First-principles data

## YbH2 [P-62m]
PBEsol, Reuss's bound at 300 K results
Reuss lower bound on the bulk modulus at T = 300 K from GGA-PBEsol: 57 GPa
measured: YbH2 (Pnma): bulk modulus = 40.2 GPa (powder, compression in methanol-ethanol)

## PbIn2S4 [Pnma]
r2SCAN results
mean effective mass m* of the heavier charge carrier: 1.82 m_e

## rhombohedral Ba$_7$Ga$_2$(PO$_4$)$_6$ [R3], window: 120 400
r2SCAN results
frequency of the most intense Raman mode in the 120–400 cm⁻¹ range: 244 1/cm
Raman scattering efficiency of the strongest peak in the 120–400 cm⁻¹ range: 12.0 10⁻⁹ per cm and steradian
total Raman scattering efficiency in the 120–400 cm⁻¹ range (excluding LO modes): 83.6 10⁻⁹ per cm and steradian
Raman area ratio A$_{peak}$/A$_{total}$ (strongest peak within 120–400 cm⁻¹ over full spectrum): 6 %
frequency of the highest optical mode at q = 0 neglecting LO–TO splitting: 1118 1/cm

## monoclinic LuBO$_3$ [C2/m]
HSE06 results
calculated VBM–CBM gap: 6.03 eV

## KBi2VO6 [R3]
r2SCAN results
volume per atom: 15.3 Å³ per atom

## ZnSi2As2 [I41/amd]
r2SCAN results
formation energy from the elements: -0.18 eV per atom

## cubic Rh$_3$Pb$_3$Sn$_4$ [Im-3m]
PBEsol, Reuss's bound at 300 K results
Reuss lower bound on the bulk modulus at T = 300 K from GGA-PBEsol: 93.2 GPa

## CaY2CBr4 [P-3m1]
r2SCAN results
net magnetic moment μ: 0.00 Bohr magnetons per atom